Computed values

Sn2SSe3 (P-3m1) was studied in PBE+D3(BJ), where its V/N equals 24.8 Å3/atom. CuAlCr2Te6 (R3) was studied in GGA-PBEsol, where its V/N equals 23.6 Å3/atom. Cu2Sc2S3Se (C2) was studied in GGA-PBEsol, where its V/N equals 21.1 Å3/atom. NdVO3 (Pm-3m) (under an applied pressure of 4.5 GPa) was studied in MACE-MPA-0 (machine-learned potential), where its V/N equals 11.9 Å3/atom. Experimentally, NdVO3 (Pm-3m) at ambient pressure has a volume of 11.77 Å³/atom (diffraction). Within GGA-PBE, Hf2Nb (P-3m1) is found to have a V/N of 21.3 Å3/atom. Within GFN1-xTB (tight binding), In4P3As (Cm) is found to have a V/N of 26.9 Å3/atom. Within GGA-PBE, Sn2PbSi (R3m) is found to have a V/N of 33.9 Å3/atom. Within GFN1-xTB (tight binding), Sn2Si3Ge4C (P3m1) is found to have a V/N of 22.3 Å3/atom.